Ru4Al3Ge [Im-3m] by vdW-DF3-opt1 -> DOS within ~0.4 eV of E<sub>F</sub> 0.634 states/eV per atom, largest normal-mode wavenumber at the simulation cell's Brillouin-zone center 357.2 1/cm, formation energy referenced to the Pm-3m phases of RuAl and RuGe -37.58 meV per atom
beta-zirconium monosilicide by hybrid DFT (HSE06) -> volume 17 Å³ per atom; vs lab value: volume = 17.49 Å³/atom (diffraction)
In<sub>2</sub>AlIr<sub>3</sub>Ru<sub>3</sub>Zr<sub>3</sub> [Imm2] by hybrid DFT (HSE06) -> formation energy referenced to the F-43m phases of ZrRuIrAl and ZrRuIrIn 2.635 meV per atom
GaAgSc [Imm2] by hybrid DFT (HSE06) -> enthalpy of formation -0.5 eV per atom
perovskite potassium zinc fluoride [Pm-3m], 15 GPa by HISS -> calculated band gap 7.9 eV
AuNa<sub>4</sub>RbP<sub>2</sub> [R-3m] by DFT (r2SCAN) -> lowest optical-branch frequency at the BZ center (negative for an imaginary mode) 46.68 1/cm
NiMoSi<sub>2</sub> [P4/nmm] by DFT (r2SCAN) -> DOS within ~0.2 eV of E<sub>F</sub> 0.223 states/eV per atom
Y2CrN [R-3m], -1.5% biaxial strain in the (0001) plane by SevenNet-l3i5 (machine-learned potential) -> strain energy E<sub>s</sub> 3.641 meV per atom, average in-plane stress (tensile positive) -1.990 GPa
Y<sub>5</sub>N<sub>4</sub> [R-3m] by HSE06+D3(BJ) -> calculated band gap 0.0 eV
MoVCu2Ge4 [P4mm] by DFT-PBEsol (remark: doubtful) -> ab-plane electron-phonon resistivity at 300 K 113.6 μΩ·cm
WRu3Si4 [R3] by r2SCAN+SOC -> volume 13 Å³ per atom
tetragonal cesium azide by vdW-DF-cx -> enthalpy of formation -0.5 eV per atom; vs lab value: formation enthalpy = -4.7 kcal/mol (298 K)
Ga<sub>2</sub>Pd<sub>2</sub>Sc [P-3m1] by DFT-PBEsol -> calculated band gap 0.0 eV
CuPt<sub>4</sub> [I4/mmm] by DFT (r2SCAN) -> DOS within ~0.2 eV of E<sub>F</sub> 1.409 states/eV per atom
Zn<sub>2</sub>CdSeTe<sub>2</sub> [P2], uniaxial strain ∥ [010]: +1.2% by hybrid DFT (HSE06) -> calculated band gap 1.0 eV
BiTeF [P6<sub>3</sub>mc], -1% equibiaxial strain in (0001) by DFT (r2SCAN) -> lowest optical-branch frequency at the BZ center (negative for an imaginary mode) 10.45 1/cm, ε<sub>∞</sub> (isotropic average) 8.031, long-wavelength refractive index n<sub>∞</sub> averaged over polarisation directions 2.834
SrAgO2 [C2/m], +2.4% uniaxial strain along [001], other dimensions held by DFT-PBEsol (remark: doubtful) -> ε(0) 19
Cu4Bi [I4/m] by hybrid DFT (HSE06) -> lowest optical-branch frequency at the BZ center (negative for an imaginary mode) 78.84 1/cm
CdSbO<sub>2</sub>F [P2<sub>1</sub>/m] by rVV10 -> enthalpy of formation -1.7 eV per atom
Al<sub>3</sub>CuLu<sub>2</sub> [P3m1] by PBEsol+SOC -> DOS within ~0.2 eV of E<sub>F</sub> 0.499 states/eV per atom
CuSrO<sub>2</sub> [Cmcm] by optPBE-vdW -> volume 15 Å³ per atom
Sc<sub>2</sub>O<sub>3</sub> (scandium oxide) [R-3] by DFT (r2SCAN) -> enthalpy of formation -3.8 eV per atom; vs lab value: Sc2O3 (Ia-3): formation enthalpy = -1905 kJ/mol, or -3.949 eV/atom
BeMgGe<sub>2</sub>P<sub>4</sub> [I-4] by MS1 -> volume 20 Å³ per atom
CdPdInBa [R3m] by hybrid DFT (HSE06) -> DOS within ~0.2 eV of E<sub>F</sub> 0.541 states/eV per atom, average Fermi velocity 5.367 10⁵ m/s, shear modulus (VRH average) 18.23 GPa, E<sub>VRH</sub> 47.54 GPa, elastic stiffness constant C<sub>11</sub> 84.71 GPa, elastic stiffness constant C<sub>12</sub> 45.65 GPa
TlGaS<sub>2</sub> (thallium gallium disulfide) [I4/mcm] by DFT (r2SCAN) (remark: without LO-TO splitting) -> top zone-centre optical mode 386 1/cm
AgTi<sub>3</sub> [Pm-3n], -3% equibiaxial strain in (001), other strain components zero by EAM (force field) -> lowest optical-branch frequency at the BZ center (negative for an imaginary mode) 70.44 1/cm
tetragonal K2ZnO2 [I4/mmm, No. 139] by PET-OMat-S (machine-learned potential) -> elastic stiffness constant C<sub>11</sub> 36.69 GPa, elastic stiffness constant C<sub>12</sub> 18.05 GPa, elastic stiffness constant C<sub>13</sub> 19.25 GPa, elastic stiffness constant C<sub>33</sub> 79.49 GPa, elastic stiffness constant C<sub>44</sub> -2.50 GPa
CuAl2-type In<sub>2</sub>Ag, -1% equibiaxial strain in (001) by hybrid DFT (HSE06) (remark: without LO-TO splitting) -> top zone-centre optical mode 167 1/cm
Pd3AgCu2 [P-3m1], +1.2% shear strain between [11-20] and [0001] by vdW-DF-cx -> DOS within ~0.2 eV of E<sub>F</sub> 0.473 states/eV per atom
NaSnBr3 [Cmc21] by rVV10 -> direction-averaged hole mass m<sub>h</sub> (harmonic mean) 1.117 m_e
Fe<sub>2</sub>Pb<sub>2</sub>OS<sub>2</sub>F<sub>2</sub> [I4/mmm], -2% equibiaxial strain in (001) by BEEF-vdW -> calculated band gap 0.0 eV
AlTlLi<sub>2</sub>Se<sub>4</sub> [I-4], -2% equibiaxial strain in (001) by DFT-PBEsol -> lowest optical-branch frequency at the BZ center (negative for an imaginary mode) 51.87 1/cm, ε<sub>∞</sub> (isotropic average) 6.774, long-wavelength refractive index n<sub>∞</sub> averaged over polarisation directions 2.603